Zinc at the copper position (ZnCu) in Cu2InGaO4 [P-3m1] (on 1 of 8 sublattice sites) was studied in PBE, where its a-axis length equals 3.199 angstrom, its unit-cell parameter c equals 11.69 angstrom, its mean distance between the dopant and its 2 nearest neighbours equals 1.911 angstrom and its per-atom volume change ΔV/V0 equals 1.255 %.

Bismuth at the tin position (BiSn) in PbSnSSe [R3m] (on 1 of 7 sublattice sites) was studied in PBEsol, where its a-axis length equals 4.184 angstrom, its unit-cell parameter c equals 20.67 angstrom, its mean distance between the dopant and its 6 nearest neighbours equals 2.904 angstrom and its per-atom volume change ΔV/V0 equals 0.432 %.

Within r2SCAN+D3(BJ), NbSnS4 [P-3m1] is found to have an a-axis length of 3.522 angstrom and a unit-cell parameter c of 11.76 angstrom.

Within LDA, mercury at the gallium position (HgGa) (site 1 of 3) in ordered Ga0.5Al0.5As [P1] (on 1 of 6 sublattice sites) is found to have an a-axis length of 3.948 angstrom, a unit cell dimension b of 6.586 angstrom, a unit-cell parameter c of 10.56 angstrom, a mean distance between the dopant and its 4 nearest neighbours of 2.560 angstrom and a per-atom volume change ΔV/V0 of 1.603 %.

Mo3S4Se2 [Cm] was studied in PBE+D3(BJ), where its a-axis length equals 16.59 angstrom, its unit cell dimension b equals 3.196 angstrom, its unit-cell parameter c equals 6.399 angstrom, its density equals 5.865 g/cc, its average distance from each atom to its closest neighbor equals 2.426 angstrom and its conventional unit-cell parameter β equals 106.7 deg.

Within PBEsol, LiScS2 [R-3m] is found to have an a-axis length of 3.648 angstrom and a unit-cell parameter c of 17.99 angstrom. Experiment gives it a = 3.687 Å (powder diffraction).

Manganese at the vanadium position (Mn_V) in AlB2-type VB2 [P6/mmm] (on 1 of 8 sublattice sites) was studied in PBE, where its a-axis length equals 2.995 angstrom, its unit-cell parameter c equals 3.039 angstrom, its mean distance between the dopant and its 12 nearest neighbours equals 2.298 angstrom and its per-atom volume change ΔV/V0 equals -0.210 %.

Within LDA, Sb4S3Te3 [C2/m] is found to have an a-axis length of 19.05 angstrom, a unit cell dimension b of 4.062 angstrom, a unit-cell parameter c of 7.025 angstrom, a density of 5.936 g/cc, an average distance from each atom to its closest neighbor of 2.780 angstrom and a conventional unit-cell parameter β of 96.16 deg.

Bismuth at the tellurium position (BiTe) in FeTeS [Pmn2_1] (12.5% Bi substitution) was studied in PBE, where its a-axis length equals 3.638 angstrom, its unit cell dimension b equals 4.913 angstrom, its unit-cell parameter c equals 5.875 angstrom, its mean distance between the dopant and its 4 nearest neighbours equals 2.604 angstrom and its per-atom volume change ΔV/V0 equals 0.716 %.

Ti2ZrCN2 [P3m1] was studied in PBEsol, where its a-axis length equals 3.090 angstrom, its unit-cell parameter c equals 7.535 angstrom, its density equals 6.048 g/cc, its average distance from each atom to its closest neighbor equals 2.154 angstrom and its minimum interatomic distance equals 2.127 angstrom.

Cadmium at the zinc position (CdZn) in InGaZnO4 [R3m] (on 1 of 7 sublattice sites) was studied in PBE, where its a-axis length equals 3.366 angstrom, its unit-cell parameter c equals 26.28 angstrom, its mean distance between the dopant and its 4 nearest neighbours equals 2.196 angstrom and its per-atom volume change ΔV/V0 equals 1.273 %.

GaBSb2 [P-4m2] was studied in PBE, where its a-axis length equals 4.024 angstrom and its unit-cell parameter c equals 5.858 angstrom.

Within r2SCAN, dolomite-type BaB2TiO6 is found to have an a-axis length of 5.044 angstrom and a unit-cell parameter c of 16.40 angstrom. In experiments on BaB2TiO6 (R-3), a = 5.026, c = 16.397 Å (single crystal, single-crystal X-ray diffraction).

Mg4SnSiO8 [F-43m] was studied in r2SCAN, where its a-axis length equals 8.338 angstrom.

Within PBEsol, aluminum at the lead position (AlPb) (site 1 of 2) in Pb4CdSe5 [I4/mmm] (25% Al substitution) is found to have an a-axis length of 4.201 angstrom, a unit-cell parameter c of 29.05 angstrom, a mean distance between the dopant and its 6 nearest neighbours of 2.837 angstrom and a per-atom volume change ΔV/V0 of -6.278 %.

Within PBE, sulfur at the selenium position (SSe) in a sheet of GeSe (on 1 of 18 sublattice sites) is found to have an a-axis length of 3.960 angstrom, a unit cell dimension b of 4.252 angstrom, a vertical distance between the top and bottom atoms of 2.662 angstrom, a mean distance between the dopant and its 3 nearest neighbours of 2.482 angstrom and a ΔA_atom/A_atom of -0.267 %.

Bromine at the selenium position (Br_Se) (next to 2 Sn and 1 V) in VSnSe4 [P2/m] (25% Br substitution) was studied in rev-vdW-DF2, where its a-axis length equals 5.886 angstrom, its unit cell dimension b equals 3.615 angstrom, its unit-cell parameter c equals 6.883 angstrom, its mean distance between the dopant and its 3 nearest neighbours equals 2.879 angstrom and its per-atom volume change ΔV/V0 equals 5.313 %.

Zinc at the copper position (ZnCu) in cuprite (Cu2O) (on 1 of 16 sublattice sites) was studied in PBEsol, where its a-axis length equals 4.259 angstrom, its mean distance between the dopant and its 2 nearest neighbours equals 1.968 angstrom and its per-atom volume change ΔV/V0 equals 0.798 %.

Within PBEsol, cadmium at the indium position (CdIn) (next to 1 P and 3 Sb) in ordered InP0.5Sb0.5 [P3m1] (on 1 of 18 sublattice sites) is found to have an a-axis length of 4.339 angstrom, a unit-cell parameter c of 7.271 angstrom, a mean distance between the dopant and its 4 nearest neighbours of 2.681 angstrom and a per-atom volume change ΔV/V0 of -0.549 %.

Within PBE, tantalum at the niobium position (TaNb) in rhombohedral KNbO3 (on 1 of 7 sublattice sites) is found to have an a-axis length of 5.730 angstrom, a unit-cell parameter c of 7.048 angstrom, a mean distance between the dopant and its 3 nearest neighbours of 1.921 angstrom and a per-atom volume change ΔV/V0 of -0.348 %.

SnWO5 [Pmc21] was studied in PBE, where its a-axis length equals 3.770 angstrom, its unit cell dimension b equals 6.204 angstrom, its unit-cell parameter c equals 10.84 angstrom, its density equals 5.010 g/cc, its average distance from each atom to its closest neighbor equals 1.886 angstrom and its avg. distance from Sn to its 5 NNs equals 2.044 angstrom.

Within PBE, ZrGeO4 [I-4m2] is found to have an a-axis length of 3.852 angstrom, a unit-cell parameter c of 10.31 angstrom, a density of 4.946 g/cc, an average distance from each atom to its closest neighbor of 1.952 angstrom and a minimum interatomic distance of 1.913 angstrom.

Sn2SSe3 [C2/m] was studied in PBE+D3(BJ), where its a-axis length equals 13.61 angstrom, its unit cell dimension b equals 3.802 angstrom, its unit-cell parameter c equals 13.14 angstrom, its density equals 5.632 g/cc, its average distance from each atom to its closest neighbor equals 2.656 angstrom and its conventional unit-cell parameter β equals 118.6 deg.

Nitrogen at the oxygen position (NO) (site 4 of 4) in Pt2PbO4 [P-1] (6.25% N substitution) was studied in PBEsol, where its a-axis length equals 5.552 angstrom, its unit cell dimension b equals 6.129 angstrom, its unit-cell parameter c equals 6.659 angstrom, its mean distance between the dopant and its 3 nearest neighbours equals 1.939 angstrom and its per-atom volume change ΔV/V0 equals -0.244 %.